Computed values

Ga2AlN3 (space group P6_3mc); DFT-HSE06; calculated minimum direct band gap: 3.590 eV; vs expt.: Ga2AlN3 (alloy, P63mc): band gap 4.09 eV (film, photoluminescence peak)